DFT results

At the HSE06 level, scheelite strontium tungstate (space group I4_1/a) (temperature: 300) shows a lattice contribution to the thermal conductivity at 300 K, maximum over all directions (Boltzmann transport, HSE06) of 2.60 W/m-K, an average lattice thermal conductivity without isotope scattering at 300 K from the Boltzmann transport equation using HSE06 of 2.58 W/m-K, a Γ_4ph/Γ_total of heat-carrying modes (300 K, BTE, HSE06) of 7.3 %, a cutoff MFP giving half of the total lattice thermal conductivity at 300 K by the BTE with the HSE06 hybrid functional of 14.8 nm, a κ_ph(300 K) along a from HSE06 Boltzmann transport calculations of 2.60 W/m-K and a BTE-calculated LTC along the b axis at 300 K using HSE06 of 2.60 W/m-K. In the lab, SrWO4 (I41/a) shows a thermal conductivity of 3.133 W/(m K) (in the basal plane, 303.15 K, laser flash diffusivity with DSC specific heat).
At the r2SCAN+rVV10 level, the (10-14) surface of HgCdTe2 (space group R3m) shows a γ_surf of 0.34 J m-2.
According to r²SCAN, LiVN2 (space group Pna21) has a cell volume per atom of 11.2 Å3/atom.
According to HSE06, rhombohedral iron(III) fluoride has a cutoff MFP giving half of the total lattice thermal conductivity at 300 K by the BTE with the HSE06 hybrid functional of 2.9 nm and a Γ_4ph/Γ_total of heat-carrying modes (300 K, BTE, HSE06) of 16.3 %.
At the r2SCAN+rVV10 level, Sr2Ga (space group Pnma) shows a formation energy from the elements of -0.31 eV per atom.
According to r²SCAN, Zn4CuRh3 (space group I4/mmm) has an electrical resistivity due to phonon scattering at 300 K along the least resistive direction of 4.67 micro-ohm cm.
According to Boltzmann equation in r2SCAN+rVV10, MoW3S8 (space group P-6m2) has a ratio of coherence conductivity κ_c to total lattice thermal conductivity κ_L at 300 K (BTE with the r2SCAN functional) of 0.00 %, a κ_L anisotropy (max/min) at 300 K from the r²SCAN phonon BTE of 104.97, a r2SCAN BTE phonon thermal conductivity κ_ph in the direction of poorest heat conduction at 300 K of 1.75 W/m-K, a r2SCAN BTE mode-averaged phonon linewidth normalized by frequency at 300 K of 0.10 % and a direction-averaged lattice thermal conductivity κ_L at 300 K from dispersion-corrected r2SCAN of 123.4 W/m-K.
According to r2SCAN+rVV10, AlZnON (space group P3m1) has a theoretical density of 4.66 g cm⁻³, a ΔE vs. competing phases of 6 meV atom⁻¹ and an atomisation energy per atom of 4.99 eV per atom.
At the r2SCAN+rVV10 level, Ca3SbBO3 (space group P6_3/mmc) shows a largest principal value of the r2SCAN BTE lattice thermal conductivity tensor at 300 K of 3.66 W/m-K.
According to r²SCAN, Sc11Ge10 (space group I4/mmm) has a G of 57 GPa and a Young's modulus of 142 GPa.
According to r²SCAN, Nb3Mo3AlSn (space group R3) has a product of bulk resistivity and electron mean free path of 34.4 10⁻¹⁶ Ω m², a best-axis ρλ product of 27.5 10⁻¹⁶ Ω m², a product of bulk resistivity and mean free path along the least favourable axis of 39.4 10⁻¹⁶ Ω m² and a signed spin polarisation of the current (majority +, minority −) of 0.00 %.
At the r2SCAN+rVV10 level, Bi3ScS6 (space group R-3) shows a bulk elastic modulus of 56 GPa.
At the HSEsol level, rock-salt MgSe (space group Fm-3m) shows a calculated band-gap energy of 2.66 eV. Measurements on MgSe (zincblende, F-43m) find a band gap of 4.0 eV.
According to r2SCAN, intrinsic part, bands filled at 300 K, YTeSe (space group Cmcm) has an intrinsic spin Hall conductivity calculated with r²SCAN of -21 ħ/e S/cm.
At the r²SCAN level, manganese tetraboride (MnB4) (space group Pnnm) shows an intermediate-to-maximum principal plasma frequency ratio of 0.91, a fraction of incident solar radiation absorbed by a flat surface of 57 %, a visible light transmittance of a film 10 nm thick of 27 %, a −ε′/ε″ (633 nm) of 0.00, a power reflection coefficient at 633 nm of 44 % and a reflectance contrast between polarisations at 633 nm of 10 points.
According to Boltzmann equation in r2SCAN, with K's mass set to 85.5, NbCuK2Se4 (space group Fddd) (temperature: 300, mass of: K, mass: 85.5) has a relative coherence contribution to the lattice thermal conductivity at 300 K (BTE, r2SCAN, one element's mass changed) of 28.11 %, a r2SCAN BTE 4ph share of heat-carrying phonon scattering at T = 300 K with mass substitution on one element of 24.2 %, a phonon MFP at 50% κ_L accumulation at 300 K from the r2SCAN BTE with the atomic mass of one element modified of 2.7 nm, a BTE-calculated LTC along the a axis at 300 K using r2SCAN with one element assigned a different mass of 0.82 W/m-K, a r2SCAN lattice thermal conductivity κ_lat in the b direction at 300 K from the Boltzmann transport equation with one element's mass altered of 0.31 W/m-K and a phonon thermal conductivity in the c direction at 300 K from the BTE with r2SCAN force constants and one element assigned a different mass of 0.23 W/m-K.